Simulation summary

cubic InCdPd₂ [Fm-3m] | r2SCAN | magnetization M: 0.0 μB per atom
tetragonal ZnBaRaN₂ [P4/nmm] | HSE06 | theoretical band gap: 1.3 eV
cubic PdPbTe [P2₁3] | r2SCAN+rVV10 | density: 9.92 g/cm³ | energy relative to competing phases: 39 meV/atom | cohesive energy: 3.74 eV per atom | density of states at the Fermi energy: 0.30 per eV per atom
tetragonal InKS₂ [I-42d] | r2SCAN | magnetization M: 0.0 μB per atom
tetragonal Pd₂BaGe₂ [I4/mmm] | r2SCAN | magnetization M: 0.0 μB per atom
monoclinic ZrO2 [P21/c] | HSE06 | theoretical minimum direct energy gap: 5.22 eV; vs observed: smallest direct gap = 5.3 eV (monoclinic, electron energy loss spectroscopy)
trigonal Zr₅Rb₂Se₆S₂ [P-3m1] | r2SCAN | volume per atom: 24 Å^3/atom
trigonal Al₂Ge₂Te₅ [P-3m1] | r2SCAN+rVV10 | volume per atom: 30 Å^3/atom
hexagonal Ac₄La [P6₃/mmc] | r2SCAN+rVV10 | volume per atom: 43 Å^3/atom
hexagonal SnCuBiPb₃Te₆ [P6₃] | r2SCAN | volume per atom: 35 Å^3/atom
cubic PtPdNb₆ [Pm-3] | r2SCAN+rVV10, from the optical spectrum | intraband plasma frequency: 2.86 eV
orthorhombic GaNaK₂P₂ [Ibam] | r2SCAN+rVV10 | E_f: -0.6 eV per atom